CsKF2 (P4/mmm), on the lattice of CsRbF2
functional: PBEsol
nearest-neighbor distance averaged over all atoms: 2.901 Å
⟨d⟩ from the K site to its 6 NNs: 2.904 Å

c-boron nitride, -3% uniaxial deformation along [111]
functional: GW (G0W0 from LDA)
calculated Eg (direct): 10.80 eV
experiment: BN (hexagonal layered, P63/mmc): smallest direct gap 6.36 eV (film, 300 K, photocurrent excitation spectroscopy)

Nb5Pt3Si8 (Pm)
functional: r2SCAN
cell volume per atom: 15.2 Å³/atom

cubic CuRuMoNi (#216)
functional: PBE
DOS within ~0.2 eV of EF: 1.109 states/eV per atom
Fermi-surface average of vF: 2.198 10⁵ m/s